DFT results

crystal, symmetry, system, experimental value, functional, remark, result
ordered Cd0.75Zn0.25Se, Cm, +1% biaxial strain in the (010) plane, -, DFT-PBEsol, -, CBM effective mass 0.06 m_0
Li2MnV2O7, Cmcm, -, -, PBE+U, -, magnetization M 0.00 Bohr magnetons per atom
cubic perovskite PbSnO3, -, -, -, DFT-PBE, doubtful: it includes the strain energy of another functional's geometry, formation enthalpy -1.33 eV per atom
ordered Hg0.5Cd0.5Se0.5Te0.5, Pmm2, "-4.5% biaxial strain in the (010) plane, other dimensions held", -, DFT-r2SCAN, -, avg. NN distance rNN 2.645 Å; minimum distance from Cd to its nearest neighbors 2.605 Å; longest Cd bond length in the first coordination shell 2.739 Å
LuSbN2F2, P-4m2, -, -, PET-MAD-S 1.6 (machine-learned potential), -, V/N 12.7 Å3/atom
ordered In0.5Al0.25Ga0.25N, Cm, +1% biaxial strain in the (100) plane, -, MS2, -, V/N 13.2 Å3/atom
ordered Cd0.5Zn0.5Ge2O5, Amm2, -, -, HSE06@PBE, -, calculated Eg 3.17 eV
Sb2STe2, -, "ultrathin sheet, +1.2% biaxial strain in its plane", -, DFT-PBE, -, CBM effective mass 0.14 m_0
hcp Cd, -, -, "bulk modulus = 46.7 GPa (298 K, isothermal)", DFT-PBEsol, -, K0 55 GPa
Hf2Nb2CrN5, R3m, -3% biaxial strain in the (0001) plane, -, DFT-PBEsol, doubtful, spin polarization ratio near the Fermi energy -2.64 %
4H-SiC, P63mc, started as P63mc, SiC (R3m): volume = 10.33 Å³/atom (diffraction), vdW-DF-C09, -, V/N 10.6 Å3/atom
PdSe2, Pa-3, +1.5% biaxial strain in the (010) plane, -, rev-vdW-DF2, -, DOS within ~0.4 eV of EF 0.598 states/eV per atom; E_strain 2.344 meV/atom; direction-averaged in-plane stress σip (positive for tension) 1.381 GPa